DFT results

Within r2SCAN, YSn2 (Cmcm) is found to have a spectral bandwidth of optical hyperbolicity of 0.00 eV, a CIELAB chroma of 3, a CIELAB L* of 79, an a* (redness/greenness) of 1, a b* color value (+ yellow, − blue) of 3 and a smallest eigenvalue of the plasma frequency tensor of 4.23 eV.
Within r²SCAN+rVV10, Cs2ReCl6 (Fm-3m) (gap: HSE06, wavelength: 589, thickness: 500) is found to have a calculated Kane energy at the minimum direct band gap of 0.01 eV.
Within Meep, on r²SCAN, Y2Cu17 (R-3m) is found to have an extinction ratio of the wire grid at 365 nm of 21.3 dB and a wire-grid polarizer transmittance at 365 nm of 66 %.
Within r²SCAN+U, rhodonite (MnSiO3) (P-1) is found to have a bulk modulus B0 of 102 GPa. Experiment gives MnSiO3 (clinopyroxene P21/c) a bulk modulus of 102 GPa.
Sc4Co7Ge6 (Im-3m) was studied in r2SCAN, where its largest atomic magnetic moment equals 0.88 μB, its μ0M equals 0.00 T and its magnitude of the spin polarization at the Fermi level equals 0.00 %.
Sr2PdPt2 (Immm) was studied in r2SCAN, where its formation enthalpy equals -0.85 eV/atom.
Within r²SCAN+rVV10, a (101)-oriented surface of Pd5Cd3 (I4/mmm) is found to have a specific surface energy of 1.73 J/m2.
Within r2SCAN, epsilon-Ag2V4O11 (C2/m) is found to have a formation enthalpy of -2.12 eV/atom.
Within r2SCAN, Co5Al3 (P4/mmm) is found to have a formation enthalpy of -0.37 eV/atom.
Within Boltzmann equation in the hybrid HSE06, ThB4O8 (C2/c) (temperature: 50) is found to have an average lattice thermal conductivity at 50 K from the Boltzmann transport equation (HSE06) of 143.80 W/mK, an average phonon linewidth-to-frequency ratio at 50 K from the Boltzmann transport equation with HSE06 of 0.04 % and a wave-like tunneling fraction of κL at 50 K from the Boltzmann transport equation with HSE06 of 0.00 %.
Ta2CoSi2 (C2/m) was studied in r²SCAN+rVV10, where its transport spin polarization (negative if minority spins dominate) equals 0.00 %, its square root of the Fermi-surface average of v_F² equals 2.90 10⁵ m/s, its minimum plasma frequency over all directions equals 1.86 eV, its resistivity × mean free path (ρλ) equals 37.8 10⁻¹⁶ Ω m², its (ρλ)_min (best transport axis) equals 29.1 10⁻¹⁶ Ω m² and its resistivity scaling figure of merit ρ0 × λ (worst axis) equals 45.9 10⁻¹⁶ Ω m².
Within PBEsol, V2AlN (P6_3/mmc) is found to have a crystallographic density Dx of 5.20 g cm⁻³, a signed distance to the hull of all other phases (positive above) of 3 meV per atom and a density of states at the Fermi level of 0.61 per eV per atom.
TiNb2O6 (P321) was studied in HSE06, where its calculated lowest direct bandgap equals 0.36 eV.
The (0001) surface of TlScSe2 (R-3m) was studied in r²SCAN+rVV10 (remark: may be polar), where its specific surface energy equals 0.82 J/m2.
Pb3CdSe4 (R-3m) was studied in r²SCAN+rVV10, where its formation enthalpy equals -0.66 eV/atom.
ZrGeO4 (I41/a) was studied in Boltzmann equation in r²SCAN, where its relative coherence contribution to the lattice thermal conductivity at 300 K (BTE, r2SCAN) equals 2.93 %, its highest-to-lowest directional ratio of lattice thermal conductivity κl at 300 K obtained by solving the BTE with r2SCAN force constants equals 1.59, its κ_lat along the lowest-conductivity axis (T = 300 K, BTE, r²SCAN) equals 9.52 W/mK, its mode-averaged phonon linewidth normalized by frequency at 300 K with the r2SCAN meta-GGA equals 1.1 % and its mean κ_lat at T = 300 K obtained by solving the phonon Boltzmann equation with r2SCAN force constants equals 13.27 W/mK.
InGeO3 (P-31m) was studied in DD-RSH-CAM with spin-orbit coupling, where its calculated energy by which the lowest direct gap exceeds the band gap with the DD-RSH-CAM functional equals 0.28 eV.
Within r2SCAN, CaIrO3 (Pnma) is found to have a bulk modulus B0 of 194 GPa. Measurements on it find a bulk modulus of 198 GPa (single crystal, single-crystal compression to 8 GPa).
Rh3CdB (Pm-3m) was studied in r²SCAN, Reuss's bound at 300 K, where its r2SCAN Reuss-averaged bulk modulus at 300 K equals 192.2 GPa.
RbSb2Se4 (P-1) was studied in r²SCAN+rVV10, where its mean atomic volume equals 29.9 Å^3/atom.
Within r2SCAN, a (111)-oriented surface of Li2SrBi2 (P4/nmm) is found to have an electron work function of 3.58 eV.
Within r²SCAN+U, ilmenite-type MnSnO3 (R-3) is found to have a bulk modulus B0 of 159 GPa. Measurements on MnSnO3 (perovskite, Pnma) find a bulk modulus of 196 GPa (high-pressure phase, extrapolated to zero pressure, diamond-anvil powder XRD).
Within r2SCAN, CdInSbTe (R3m) is found to have a crystallographic density Dx of 5.61 g cm⁻³, a signed distance to the hull of all other phases (positive above) of 18 meV per atom and a cohesive energy of 2.46 eV/atom.
HgP2 (P6_3/mmc) (temperature: 600, bands: hse06, carriers: holes, doping: 21) was studied in phonons at Γ and the response to a field (r²SCAN+rVV10), where its relative permittivity εr (static, AMSET input) equals 19.7 and its effective energy of the polar optical phonons equals 5 meV.